crystal, symmetry, case, method, remark, result, expt.
In2SeS, P-3m1, "sheet, 1 layer", r2SCAN+D4, doubtful, CBM depth below vacuum 4.28 eV, -
wurtzite zinc telluride, -, -, HSE06@PBE, -, theoretical widest band gap in the vicinity of the Fermi level 2.331 eV; theoretical gap between the highest occupied and lowest unoccupied levels 2.331 eV, "ZnTe (P63mc): band gap = 2.3 eV (nanostructure, micro-photoluminescence of single nanowires at room temperature)"
As3 In4 N1, "P-43m, no. 215", -, SCAN, doubtful: it includes the strain energy of another functional's geometry, ΔH_mix relative to InAs (F-43m) and InN (F-43m) 134.4 meV/atom, -
Ba3 N2 O12 Si6, "P-3, no. 147", -, PBEsol, -, formation energy -2.80 eV atom⁻¹, -
InGa4Sb5, Cm, "neutral Ga vacancy (site 3 of 4), 30-atom cell", PBEsol, -, mean outward displacement of first-shell atoms from the defect site -0.339 Å; largest displacement of a host atom 0.440 Å, -
body-centered cubic molybdenum, -, -, r2SCAN, -, DOS near E_F (about ±0.2 eV) 0.571 states/eV per atom; mean carrier speed at the Fermi energy 8.286 10⁵ m/s, -
C2 Si1 Ti1, "R3m, no. 160", -, SevenNet-l3i5 (machine-learned potential), -, average volume per atom 12.0 Å^3/atom, -
TiWCP, R3m, "(11-20) surface, 9.4 Å film", PBE, -, WF 4.04 eV, -
Ti3N2, R-3c, "(0001) surface, 4.8 Å film", r2SCAN, -, average nearest-neighbour interatomic distance 1.943 Å; film thickness (nucleus to nucleus) 4.089 Å; smallest interatomic separation 1.922 Å, -
HfZrTiN3 (hafnium zirconium titanium nitride), "P3m1, no. 156", "neutral Vac_Ti center, 24-atom cell, from the pure elements", optB88-vdW, doubtful: it includes the strain energy of another functional's geometry, E_f 3.21 eV, -
zinc-blende InP, F-43m, "(110) surface, 6.2 Å film", PBEsol, -, surface energy γ 0.74 J/m², "surface energy = 0.86 J/m² ((110) face, fracture surface energy)"
Li2TaNbO6, R3, -, PBEsol, -, maximum phonon frequency at Γ (simulation cell) 894.7 cm⁻¹, -
Hf3ZrN4, Pmmm, "neutral C interstitial, 32-atom cell", r2SCAN, -, DOS near E_F (about ±0.4 eV) 0.269 states/eV per atom, -
Li2TiMoO6 (lithium titanium molybdenum oxide), "R3, no. 146", "Zn_Li center (6-fold site), 25% Zn", LDA+U, doubtful, total spin magnetic moment of the cell 0.998 Bohr magnetons; largest on-site spin moment 0.861 Bohr magnetons, -
ordered W0.5Mo0.5S2, "P-6m2, no. 187", -, r2SCAN+rVV10, -, theoretical widest band gap in the vicinity of the Fermi level 0.976 eV; theoretical gap between the highest occupied and lowest unoccupied levels 0.976 eV, "W0.5Mo0.5S2 (alloy, P63/mmc): band gap = 1.4 eV (photoluminescence at ambient conditions)"
diantimony tritelluride, -, "neutral Sb_Te center (3-fold site) in a sheet, 35-atom cell", revPBE, doubtful, total spin magnetic moment of the cell 0.397 Bohr magnetons; largest on-site spin moment 0.013 Bohr magnetons, -
ordered GaP0.4As0.6, "Cm, no. 8", -, PBEsol, -, compression modulus 75 GPa, -
As1 Br1 Pd1, "P2_12_12_1, no. 19", -, LAK, -, DOS near E_F (about ±0.4 eV) 0.365 states/eV per atom, -
ZnSb2 (zinc antimonide), "Pa-3, no. 205", "(001) surface, 16.4 Å film", optB88-vdW, -, DOS near E_F (about ±0.2 eV) 0.409 states/eV per atom, -
rucklidgeite (PbBi2Te4), -, "sheet, 1 layer", rev-vdW-DF2, -, CBM depth below vacuum 4.54 eV, -
C5 Ge1 Si6, "R3, no. 146", "neutral Vac_C center (site 3 of 3), 24-atom cell, from the pure elements", PET-OMat-S (machine-learned potential), -, E_f 2.93 eV, -
HfTa2C3 (hafnium tantalum carbide), "I4/mmm, no. 139", "(001) surface, 20.2 Å film", rev-vdW-DF2, -, DOS near E_F (about ±0.2 eV) 0.320 states/eV per atom, -
monteponite (cadmium monoxide), -, -, r2SCAN, -, DOS near E_F (about ±0.4 eV) 0.171 states/eV per atom, -
tetradymite-type Sb2SeTe2, -, "sheet, 2 layers", HSE03, -, CBM depth below vacuum 4.35 eV, -